Ba2BiInS5 (Cmc21): calculated and measured properties

Volume
- calculated, AM05: 26.99 Å³/atom
- calculated, optB88-vdW: 27.54 Å³/atom
- calculated, HSE06: 27.65 Å³/atom
- calculated, r2SCAN: 27.75 Å³/atom
- calculated, revPBE+D3: 26.56 Å³/atom
- calculated, SG4: 26.3 Å³/atom
- calculated, PBEsol: 26.48 Å³/atom
- calculated, BLYP: 30.09 Å³/atom
- calculated, PBE: 28.1 Å³/atom
- calculated, LDA: 25.62 Å³/atom
- calculated, HSE06+D3: 26.06 Å³/atom
- calculated, RPBE: 29.51 Å³/atom
- calculated, PBE0: 27.62 Å³/atom
- calculated, r²SCANh: 27.67 Å³/atom
- lab: 27.36 Å³/atom (293 K, diffraction)

Density
- calculated, PBE: 4.98 g/cm³
- calculated, r²SCAN+rVV10: 5.15 g/cm³
- calculated, r2SCAN: 5.04 g/cm³
- calculated, HSE06: 5.06 g/cm³
- lab: 5.118 g/cm³ (single crystal, 293 K, X-ray density, single-crystal X-ray diffraction)

Band gap
- calculated, vdW-DF3-opt2: 1.35 eV
- calculated, PBEsol with ACBN0's U's, on the r²SCAN+rVV10 structure: 2.19 eV
- calculated, optB88-vdW: 1.38 eV
- calculated, HISS, on the r²SCAN+rVV10 structure: 2.61 eV
- calculated, r²SCANh: 2.39 eV
- calculated, PBE: 1.46 eV
- calculated, GW (G₀W₀@r²SCAN): 2.59 eV
- calculated, G₀W₀@PBE, on the r²SCAN+rVV10 structure: 2.38 eV
- calculated, HSEsol: 2.23 eV
- calculated, r2SCAN: 1.85 eV
- calculated, PBE0: 2.99 eV
- calculated, mTASK, on the r²SCAN+rVV10 structure: 2.81 eV
- calculated, PBEsol: 1.37 eV
- calculated, mBJ: 2.23 eV
- lab: 1.55 eV